Simulation summary

* cubic ScCo4Zn (F-43m), +4.5% uniaxial strain along [111]: PET-OMat-S (machine-learned potential) (remark: without LO-TO splitting) highest zone-center phonon 336 cm⁻¹
* tetragonal MgZr3 (I4/mmm): DFT-HSE06 (remark: without LO-TO splitting) highest zone-center phonon 264 cm⁻¹
* D019 Fe3Ga (P63/mmc), +1.6% uniaxial strain along [0001]: DFT-r2SCAN (remark: without LO-TO splitting) highest zone-center phonon 293 cm⁻¹
* chalcostibite CuSbS2 (Pnma), -2.4% biaxial strain in the (001) plane: DFT-HSE06 (remark: without LO-TO splitting) highest zone-center phonon 359 cm⁻¹; vs observed: CuSbS2 (orthorhombic chalcostibite, Pnma): highest zone-centre phonon 332 cm⁻¹ (film, Raman spectroscopy)
* orthorhombic TaZr2TiN4 (Pmm2): PET-OMat-S (machine-learned potential) (remark: without LO-TO splitting) highest zone-center phonon 567 cm⁻¹
* tetragonal Hf4IrAu (P4/mmm): PET-OMat-S (machine-learned potential) (remark: without LO-TO splitting) highest zone-center phonon 172 cm⁻¹
* 4H-Ge (P63/mmc), +3.6% biaxial strain in the (11-20) plane: Tersoff (force field) (remark: without LO-TO splitting) highest zone-center phonon 320 cm⁻¹; vs observed: unstrained Ge (diamond, Fd-3m): highest zone-centre phonon 300.6 cm⁻¹ (Raman)
* tetragonal BaZn3In (I4mm): DFT-HSE06 (remark: without LO-TO splitting) highest zone-center phonon 148 cm⁻¹
* Na3IF2 (P-3m1): DFT (LDA) (remark: without LO-TO splitting) highest zone-center phonon 292 cm⁻¹
* Sc6NiRu2Ir3 (C2/m), +3% uniaxial strain along [010], other dimensions held: DFT-r2SCAN (remark: without LO-TO splitting) highest zone-center phonon 277 cm⁻¹
* monoclinic Cs2NaInBr4 (P2/m), on the lattice of Cs2NaInI4: DFT-r2SCAN (remark: without LO-TO splitting) highest zone-center phonon 90 cm⁻¹
* HgF (I4/mmm): DFT (LDA) (remark: without LO-TO splitting) highest zone-center phonon 334 cm⁻¹
* rhombohedral Bi2S3 (R-3c), -0.8% uniaxial strain along [0001]: SevenNet-0 (machine-learned potential) (remark: without LO-TO splitting) highest zone-center phonon 291 cm⁻¹
* tetragonal Cs2CaI4 (I4/mmm), -0.8% biaxial strain in the (001) plane: DFT-r2SCAN (remark: without LO-TO splitting) highest zone-center phonon 198 cm⁻¹
* tetragonal Rh2PdZn3 (P4/mmm): PET-OMat-S (machine-learned potential) (remark: without LO-TO splitting) highest zone-center phonon 214 cm⁻¹
* tetragonal Er2PdAg (P4/mmm): DFT-HSE06 (remark: doubtful; without LO-TO splitting) highest zone-center phonon 129 cm⁻¹
* tetragonal K2AlGaTe4 (I-42m): SevenNet-0 (machine-learned potential) (remark: without LO-TO splitting) highest zone-center phonon 288 cm⁻¹
* hexagonal LuAgO2 (P63/mmc): DFT-PBEsol (remark: without LO-TO splitting) highest zone-center phonon 660 cm⁻¹
* rhombohedral CdHfN2 (R-3m): DFT-PBEsol (remark: without LO-TO splitting) highest zone-center phonon 597 cm⁻¹
* orthorhombic Sr2Au2ZnSi5 (Amm2), +1% uniaxial strain along [100], other dimensions held: MACE-MPA-0 (machine-learned potential) (remark: without LO-TO splitting) highest zone-center phonon 320 cm⁻¹
* cubic RbK2P (Fm-3m): DFT-PBEsol (remark: without LO-TO splitting) highest zone-center phonon 136 cm⁻¹
* rhombohedral Al7As4Sb3 (R3m): PET-OMat-S+D3(BJ) (machine-learned potential) (remark: without LO-TO splitting) highest zone-center phonon 376 cm⁻¹
* rhombohedral Pt2Al3 (R-3m): DFT-PBEsol (remark: without LO-TO splitting) highest zone-center phonon 368 cm⁻¹
* Ga2InSb2 (P-3m1): PET-OMat-S (machine-learned potential) (remark: without LO-TO splitting) highest zone-center phonon 152 cm⁻¹